First-principles data

In2ZnS4 in #186, -2% uniaxial strain along [1-100] by PBE+D3(BJ) → mean strain normal to the load axis 0.628 %
RuRhAl2 in P2/m by DFT-r2SCAN → E_f -1.00 eV per atom
Al2Pd in #225 by DFT-PBEsol → volume per atom 17.0 Å³ per atom
alpha-SnCsBr3 by PBEsol+D3(BJ) (remark: doubtful: differences from other cells or methods may come from unequal k-meshes, smearings or other settings) → G_VRH 9.60 GPa, E_Hill 25.30 GPa, elastic stiffness c11 56.27 GPa, elastic stiffness c12 6.53 GPa, elastic stiffness c44 4.43 GPa
CsRbF2 in P4/mmm by HSE06@PBE → computed energy band gap 7.05 eV
Sn8AuPd in #21, -3% biaxial strain in the (100) plane by DFT-PBE → mean in-plane stress σ∥ (positive = tensile) -3.026 GPa
Mg2ZnO3 in C2/m, -2% biaxial strain in the (001) plane by DFT-PBEsol → (001) out-of-plane strain 1.506 %
MgSnCd2Se4 in #25 by PBE0@PBE → computed energy band gap 2.11 eV
ordered W0.875Mo0.125 in #115, -3% uniaxial strain along [110] by DFT-r2SCAN → DOS within ~0.2 eV of EF 0.312 states/eV per atom, energy difference ΔE with respect to the unstrained lattice 15.07 meV/atom, longitudinal stress in uniaxial tension (+) or compression (−) -9.985 GPa
Ag2NaSbS4 in #121 by PET-OMAD-S (machine-learned potential) → lowest optical phonon frequency at Γ (imaginary shown as negative) 35.87 1/cm
GeSi11 in #8, -2.4% biaxial strain in the (001) plane, other dimensions held by MACE-MPA-0 (machine-learned potential) → energy difference ΔE with respect to the unstrained lattice 15.56 meV/atom, mean in-plane stress σ∥ (positive = tensile) -5.200 GPa
GaBaGeH in #156, +3% biaxial strain in the (11-20) plane by PBE+D3 → computed energy band gap 0.00 eV
ordered Sc0.75Al0.25N in #139 by DFT-r2SCAN → volume per atom 10.7 Å³ per atom
14H-SiC, at 7.5 GPa by DFT-PBEsol → length of lattice vector a 3.046 Å, c-axis length 34.86 Å, D_calc 3.327 g/cm3, average nearest-neighbour interatomic distance 1.865 Å, shortest C nearest-neighbour distance 1.864 Å, maximum first-shell bond length around carbon 1.873 Å; vs measured: SiC (6H, P63mc) at ambient pressure: density = 3210 kg/m³, or 3.21 g/cm³ (300 K); SiC (P3m1) at ambient pressure: a = 3.08, c = 35.277 Å (diffraction)
CrBr3, two-dimensional structure by WC → VBM depth below vacuum 6.39 eV
ScAlN2 in P3m1, +3.6% uniaxial strain along [11-20] by DFT (LDA) → mean high-frequency relative permittivity 5.985
RhCo4Ni2 in R3m, +1.5% biaxial strain in the (0001) plane by PET-OMat-S (machine-learned potential) → energy difference ΔE with respect to the unstrained lattice 6.188 meV/atom, mean in-plane stress σ∥ (positive = tensile) 5.691 GPa
FeHfSe in #216 by DFT-PBEsol → volume per atom 15.7 Å³ per atom
ReSSe in #2, +1% biaxial strain in the (001) plane by PBE+D3(BJ) → maximum first-shell bond length around selenium 2.634 Å, (001) out-of-plane strain -1.064 %
Al2CoIr in #123, +2% uniaxial strain along [110] by DFT-PBEsol → length of lattice vector a 2.946 Å, c-axis length 5.759 Å, D_calc 10.14 g/cm3, average nearest-neighbour interatomic distance 2.489 Å, shortest Co nearest-neighbour distance 2.464 Å, maximum first-shell bond length around cobalt 2.505 Å
ZrHf2CN2 in #5, C2 order by RPBE → computed energy band gap 0.00 eV
HgAsNI2 in Amm2, at 6 GPa by rev-vdW-DF2 → computed direct band gap 0.823 eV
ordered GaP0.75As0.25 in #38, +1.5% uniaxial strain along [100] by DFT-PBEsol → lowest optical phonon frequency at Γ (imaginary shown as negative) 66.64 1/cm
TiSSe, two-dimensional structure, on the lattice of ZrSSe by DFT-HSE06 (remark: doubtful) → VBM depth below vacuum 6.34 eV